Simulation summary

At the LDA (VWN) level, TiW [R3̄m, rhombohedral] shows a computed band gap of 0.0 eV. According to DFT (LDA), Ga₂AlN₃ [P3m1, trigonal] (+2.4% [112̄0] uniaxial strain, lateral dimensions fixed) has a computed band gap of 2.5 eV. Experimentally, Ga2AlN3 (alloy, P63mc) has a band gap of 4.09 eV (film, photoluminescence peak). At the WC level, CuSbTe₂ [R3m, rhombohedral] shows a computed band gap of 0.0 eV. At the GW (G0W0@PBE) level, chalcopyrite MgSiP₂ shows a computed band gap of 1.9 eV. When it is measured, the band gap is 2.03 eV (chalcopyrite). According to DFT-PBE, IrCo₃GeSi₃ [R3, rhombohedral] (under 1.5 GPa) has a computed band gap of 0.0 eV. According to HSEsol, Bi₂VAsO₈ [I4̄, tetragonal] has a computed band gap of 3.6 eV. At the DFT-PBE level, CoNiGeSi [P21] (+1% uniaxial strain along [010]) shows a computed band gap of 0.0 eV. According to HSE06@PBE, Cs₂MoNaF₆ [Fm3̄m, cubic] (biaxially strained by -1.2% in the (111) plane) has a computed band gap of 4.3 eV. According to HSE06@PBE, Mg4CdZnAs4 [Pm] (-1.5% biaxial strain in the (100) plane, other dimensions held) has a computed band gap of 1.0 eV. At the DFT (LDA) level, Hf5NbN6 [C2/m] (-1.5% biaxial strain in the (001) plane) shows a computed band gap of 0.0 eV. At the DFT-PBEsol level, In3Ga2P5 [R3m] (+1.5% uniaxial strain along [11-20]) shows a computed band gap of 0.6 eV. At the DFT-PBE level, NbMoCN [P3m1, trigonal] (+2.4% equibiaxial strain in (0001), other strain components zero) shows a computed band gap of 0.0 eV. According to DFT (LDA), ordered MoS₁.₅Te₀.₅ [Imm2, orthorhombic] has a computed band gap of 0.5 eV. According to BLYP, HfGeSi₂O₈ [I4̄m2, tetragonal] (biaxially strained by +0.8% in the (001) plane) has a computed band gap of 1.0 eV. At the HSE06@PBE level, HfSe₂ [P6₃mc, hexagonal] shows a computed band gap of 1.1 eV. As measured, HfSe2 (CdI2-type layered hexagonal, P-3m1) has a band gap of 1.22 eV (single crystal, 300 K, optical absorption). According to DFT-PBE, CdS [P6₃mc, hexagonal] (under uniaxial strain of +1.5% in the [0001] direction) has a computed band gap of 1.1 eV. When unstrained CdS (phase not stated) is measured, the band gap is 2.4 eV (direct, bulk). According to DFT (LDA), NaY₂Zn₈In [Pmm2, orthorhombic] (+1.6% [001] uniaxial strain, lateral dimensions fixed) has a computed band gap of 0.0 eV. According to HSEsol, Mg₃O₂Te [P3̄m1, trigonal] has a computed band gap of 0.0 eV. According to HSE06@PBE, InAlPSb [Pmm2, orthorhombic] (+2.25% [100] uniaxial strain, lateral dimensions fixed) has a computed band gap of 0.9 eV. According to DFT-PBE, IrCoSi₂ [P2₁, monoclinic] (biaxially strained by +1.2% in the (001) plane) has a computed band gap of 0.0 eV. According to B3LYP, Al5P4As [R3m] (on the lattice of Ga5P4As) has a computed band gap of 2.7 eV. At the HSE06@PBE level, K2As4S7 [C2/c] (on the lattice of K2Sb4S7) shows a computed band gap of 2.4 eV. According to PBE0, Ca4IBr7 [Cm] has a computed band gap of 5.9 eV. According to DFT-r2SCAN, Ge₂ZrSiO₆ [P4/mmm, tetragonal] (at the lattice parameters of Ge₂ZrTiO₆) has a computed band gap of 0.8 eV. According to rev-vdW-DF2, PbZnS₂ [Cm, monoclinic] has a computed band gap of 1.1 eV. At the DFT-PBEsol level, Nb₂RuFe [P4/mmm, tetragonal] shows a computed band gap of 0.0 eV. At the PBE0@PBE level, Na₅InSe₂S₂ [P2₁, monoclinic] (+1% [001] uniaxial strain, lateral dimensions fixed) shows a computed band gap of 3.3 eV. According to revPBE, SrCaRh₃O₈ [R3m, rhombohedral] has a computed band gap of 0.0 eV. At the DFT-HSE06 level, Li₂PbGeS₄ [I4̄, tetragonal] shows a computed band gap of 2.1 eV. Measurements on Li2PbGeS4 (tetragonal, I-42m) find a band gap of 2.41 eV. At the HSE06@PBE level, AgNaBr₂ [R3̄m, rhombohedral] shows a computed band gap of 3.5 eV. At the vdW-DF-C09 level, rock-salt AgBr [Fm-3m] (started as P21/m) shows a computed band gap of 0.8 eV. Measurements on AgBr (Fm-3m) find a band gap of 2.69 eV. At the DFT-r2SCAN level, Mg3Zn3SSe5 [Cm] (+0.75% biaxial strain in the (001) plane) shows a computed band gap of 2.2 eV.